DFT results

monoclinic LaTaO4 (space group C2/c), (010) facet, t_film = 17.1 Å by r2SCAN => ionisation energy 7.14 eV
Hg2SeTe (space group Pmc21), (110) surface, 3.9 Å film by LDA => ionisation energy 5.36 eV
ferroelectric NaNO2, (010) facet, t_film = 13.6 Å by r2SCAN => ionisation energy 6.60 eV
monoclinic ZrS2 (space group P21/c), (001) facet, t_film = 9.3 Å by PBEsol => ionisation energy 5.37 eV; vs measured: ZrS2 (P-3m1): ionisation energy = 6.9 eV (single crystal, (001) face, photoemission threshold)